formula; symmetry; measured; theory; result
NaAcF4; P3; -; r2SCAN0; "calculated smallest direct band-gap energy E_g,dir 10.25 eV; D_calc 6.11 g/cm³; energy relative to competing phases 38 meV per atom"
SbOF; Aem2; -; r²SCAN; heat of formation -1.87 eV atom⁻¹
CsTlTiO3; Cmcm; -; HSEsol; "calculated smallest direct band-gap energy E_g,dir 4.35 eV; D_calc 6.12 g/cm³"
Mn2OCl2; F222; -; r²SCAN; "D_calc 3.22 g/cm³; energy relative to competing phases 66 meV per atom; E_coh per atom 4.04 eV atom⁻¹"
NaSbSe2; C2/c; NaSbSe2 (Fm-3m): band gap = 1.3 eV (298 K, approximate); HSE06; calculated smallest direct band-gap energy E_g,dir 1.14 eV
Hf(TeO3)F2; P-1; -; r2SCAN+rVV10; atomic volume 16.1 Å³/atom
Hf3(BO3)4; I432; -; r²SCAN; calculated smallest direct band-gap energy E_g,dir 0.63 eV
CsRbMnF6; F-43m; -; r2SCAN+U; "D_calc 3.85 g/cm³; energy relative to competing phases 7 meV per atom"
Mg16Ti3Si5O32; Pm; -; r2SCANh; calculated band gap 6.04 eV
PdPtI4; P42/m; -; optB86b-vdW; atomic volume 34.3 Å³/atom
Zn2PN3; Cmc21; band gap = 3.7 eV (powder, diffuse reflectance); HSE06; calculated band gap 4.15 eV
Tl3SiTe3; R-3; -; HSE06; calculated band gap 1.64 eV